Calculated properties

Na<sub>2</sub>GeO<sub>3</sub> (Cc) by DFT-r2SCAN => cell volume per atom 13.3 Å3/atom; vs experiment: Na2GeO3 (Cmc21): volume = 13.83 Å³/atom (diffraction)
Cu<sub>4</sub>InGa<sub>11</sub>As<sub>8</sub>S<sub>8</sub> (P-4m2) by DFT-r2SCAN => density ρ 4.93 g/cc, E<sub>compound</sub> − E<sub>competing</sub> phases 27 meV/atom, cohesive energy 3.53 eV/atom
RuAuAl2 (P4/mmm) by DFT-r2SCAN => cell volume per atom 14.4 Å3/atom
Ni<sub>5</sub>Ir<sub>10</sub>Au<sub>3</sub> (P-3m1) by DFT-r2SCAN => density ρ 18.59 g/cc, E<sub>compound</sub> − E<sub>competing</sub> phases 67 meV/atom, cohesive energy 5.76 eV/atom, total DOS at the Fermi energy 0.94 per eV per atom
TlBa<sub>2</sub>NbO<sub>6</sub> (Fm-3m) by DFT-r2SCAN => cell volume per atom 15.0 Å3/atom
B<sub>6</sub>PoO<sub>12</sub> (R-3) by r²SCAN+rVV10 => compression modulus 28 GPa
SrCa<sub>2</sub>N<sub>2</sub> (P-3m1) by DFT-r2SCAN => calculated band-gap energy 2.14 eV
CuRhO2 (P63/mmc) by r²SCAN+U => cell volume per atom 11.7 Å3/atom; vs experiment: CuRhO2 (R-3m): volume = 11.71 Å³/atom (diffraction)
Al<sub>2</sub>(CN<sub>2</sub>)<sub>3</sub> (R-3c) by DFT-HSE06 => calculated E<sub>g</sub>^dir 4.21 eV
defect chalcopyrite HgGa2S4 (I-4) by DD-RSH-CAM with spin-orbit coupling => calculated band-gap energy 3.15 eV; vs experiment: band gap = 3.0 eV (extrapolated to 0 K, by photoluminescence excitation, on a single crystal)
Mg<sub>2</sub>Sc<sub>2</sub>Te<sub>5</sub> (P6<sub>3</sub>/mmc) by DFT-r2SCAN => net magnetic moment μ 0.00 μB/atom
FeAsO4 (Cmcm), (112) surface by r²SCAN+U => ionization potential (IP) 7.87 eV